First-principles data

[r2SCAN+rVV10] Cu2GaAlO4 (P2/m): average surface energy γ_avg of the Wulff particle = 1.28 J m-2, relative area of the most exposed facet family in the Wulff construction = 56 %, Wulff shape flatness = 1.013, particle elongation (Gibbs–Wulff construction) = 1.71, degree of sphericity of the equilibrium crystal habit = 0.82, E_f of a 5 nm nanoparticle = -1.811 eV/atom
[the study of a defect (r2SCAN, against HSE06's band edges, with one trapped carrier's self-interaction removed)] O₉Sr₃W₂ (C2/c), beryllium in an interstitial position: defect formation energy E_f (E_F at midgap, most favorable chemical potentials) = -0.83 eV, interstitial formation energy at mid-gap (elemental reference) = -3.15 eV
[r2SCAN meta-GGA] N₂WY (P6₃/mmc): formation enthalpy = -0.94 eV/atom
[DFT (PBEsol)] OsSb₃₁Sc₃₂ (Im3̄m): average volume per atom = 22.7 Å³ per atom
[r2SCAN meta-GGA] Ga₇O₂₈SbSi₈ (P1): mass per unit volume = 4.30 g/cc, formation energy ΔE_cp relative to the most competing phases = 59 meV/atom, cohesive energy (E_coh) = 5.66 eV/atom
[r2SCAN+rVV10] P₄SiSnZn₂ (I4̄): magnetic moment = 0.00 μB per atom
[DFT (PBEsol)] RuSi₂Y (P2₁/m): shear modulus = 63 GPa, modulus of elasticity = 164 GPa
[BEEF-vdW] Bi2O2Te (I4/mmm), compare: mixture: BEEF-vdW formation energy = -0.891 eV/atom, formation energy uncertainty from the BEEF-vdW ensemble = 0.130 eV/atom, spread in the energy relative to the mixture of competing phases = 33 meV/atom, fraction of the ensemble in which it is lower in energy than the mixture of competing phases = 41 %
[HSEsol] As₄CdGeIn₂ (I4̄2m): calculated E_g^dir = 0.47 eV, calculated band gap in the presence of spin-orbit coupling = 0.38 eV, mass per unit volume = 5.69 g/cc, formation energy ΔE_cp relative to the most competing phases = 6 meV/atom
[r2SCAN+rVV10] tetragonal bismuth oxychloride (P4/nmm), nonmagnetic calculation: average volume per atom = 18.6 Å³ per atom; vs measured: BiOCl (P4/nmm): volume 18.52 Å³/atom (diffraction)
[optB88-vdW] I₆MnSn₂ (C2/m): formation enthalpy = -0.49 eV/atom
[RPBE] Si₂TiZr(120) surface (Pmn2₁): DFT-RPBE adsorption energy E_ads of Cl = -1.376 eV
[r2SCAN meta-GGA] full-Heusler AlCo₂Cr: mean energy for a set of vacant lattice sites = 2.43 eV
[r2SCAN meta-GGA] Ga₅Ti₂(201) surface (P4/mbm): surface energy γ = 1.47 J m-2
[r2SCAN meta-GGA] Zr4GeN2 (Cmcm), (023) surface: surface energy γ = 1.87 J m-2
[HSE06 hybrid DFT] Cs₂Se₄Si (C2/m): calculated E_g^dir = 2.97 eV, calculated band gap in the presence of spin-orbit coupling = 2.91 eV
[PBEsol against the same mixture relaxed again] CaCu₃Ir₄O₁₂ (Im3̄), compare: mixture: formation energy with respect to competing phases (PBEsol) = 62 meV/atom
[r2SCANh] Bi₂₄Ga₇O₄₈Y (Cm): formation enthalpy = -1.44 eV/atom
[HSE06 hybrid DFT] carbon dioxide (Cmce): calculated band gap = 8.44 eV
[r2SCAN meta-GGA] orthorhombic palladium monosilicide, hydrogen in an interstitial position (remark: in a cell of 16 atoms): H–host binding energy for a single guest atom = -1.31 eV, relaxation volume of one H interstitial = 5.6 Å3
[HSE06 hybrid DFT] CsF₄Y (Cmcm): calculated band gap = 8.35 eV
[r2SCAN+rVV10] Al₂CdSb₂Te (P3m1): average volume per atom = 30.8 Å³ per atom
[the study of adsorption in HSE06 (starting from r2SCAN's structures)] vysotskite (palladium sulfide), (121) slab (remark: at this coverage): energy of hydrogen adsorption with the Heyd–Scuseria–Ernzerhof (HSE06) functional = -0.38 eV
[rev-vdW-DF2] TiSe3 (P21/m): average volume per atom = 21.3 Å³ per atom
[HSE06 hybrid DFT] Ca3Al3N5 (P-1): average volume per atom = 13.2 Å³ per atom
[r2SCAN+rVV10] NiC₆ON₂H₄Cl₂ (P2/c): bulk modulus = 26 GPa
[r2SCAN+rVV10] InCrO3 (R3c) (remark: the magnetic order is undecided): maximum local magnetic moment = 2.43 μB, J_s = 0.64 T, energy by which FM order is favored over the best competing order = -1 meV per magnetic atom; vs measured: InCrO3 (Pnma): ordered moment 2.5 μB (for Cr, at 1.5 K, by neutron diffraction, on a polycrystal)
[HSE06, as a correction to r2SCAN] Sn2OI2 (C2/m), (111) surface: electron affinity (EA) from the HSE06 hybrid functional = 3.44 eV, ionisation energy (IE) of the most stable crystal face calculated with HSE06 = 5.51 eV
[r2SCAN meta-GGA] Ni₂RhZr (Cmcm): formation enthalpy = -0.54 eV/atom
[r2SCAN meta-GGA] calcium tantalum oxynitride (Pnma): formation enthalpy = -2.62 eV/atom
[r2SCAN meta-GGA] AsBiCd₂O₆ (Cmc2₁): average volume per atom = 14.2 Å³ per atom
[r2SCAN meta-GGA] C₄Nb₃V (Cmmm): formation enthalpy = -0.57 eV/atom